Simulation summary

Crystal & Symmetry & Case & Method & Remark & Result & measured \\
\hline
trigonal intermetallic HgBi2 & P-3m1 & - & r²SCAN & - & lattice constant a 4.523 Å; density 10.12 g/cm³; mean distance to the nearest neighbour 3.167 Å; mean distance from Bi to its 6 nearest neighbours 3.203 Å & - \\
orthorhombic scandium zinc gallium oxide (ScZnGaO4) & Imma & - & GW (G0W0@PBE) & - & calculated band gap 4.4 eV & - \\
HgGa4P4Se & R3m & +1.5% biaxial strain in the (0001) plane & PBEsol & - & energy relative to the unstrained cell 4.653 meV/atom; mean in-plane stress, positive in tension 2.260 GPa & - \\
B2 NiAl & Pm-3m & - & PBEsol & - & volume 12 Å³/atom & volume 11.96 Å³/atom (diffraction) \\
rhombohedral aluminum telluride (AlTe) & R-3m & R-3m before relaxation & rev-vdW-DF2 & - & energy relative to the R3m structure 2.14 meV/atom & - \\
L12 Fe3Ga & - & under biaxial strain of -1% in the (001) plane & LAK & - & volume 13 Å³/atom & unstrained Fe3Ga (Pm-3m): volume 12.45 Å³/atom (diffraction) \\
tetragonal chromium iron scandium nitride (CrFe2ScN) & P4/mmm & constrained to the MoFe2ScN lattice & PBEsol & - & density of states within about 0.4 eV of the Fermi level 1.003 states/eV per atom; spin polarisation near the Fermi level -8.37 %; highest zone-centre vibration of the computed cell 492.6 cm⁻¹; largest spin moment on one atom 1.307 μB & - \\
orthorhombic tantalum silicide (TaSi) & Cmcm & - & MS-B86bl & - & volume 15 Å³/atom & - \\
tetragonal intermetallic HfMnAu4 & P4/mmm & - & HSE12s & - & lowest optical phonon at the zone centre (negative if imaginary) 61.93 cm⁻¹ & - \\
rhombohedral InSbGeS4 & R3m & - & LDA & doubtful: it includes the strain energy of another functional's geometry & energy of formation -0.4 eV/atom & - \\
tetragonal intermetallic Sc2RuIn & P4/mmm & pressurized to 6 GPa & r²SCAN & without LO-TO splitting & top optical phonon 316 cm-1 & - \\
tetragonal Hg6SeTe5 & P-4m2 & - & PBEsol & doubtful & lattice thermal conductivity along the c axis at 300 K 0.918 W/(m K) & - \\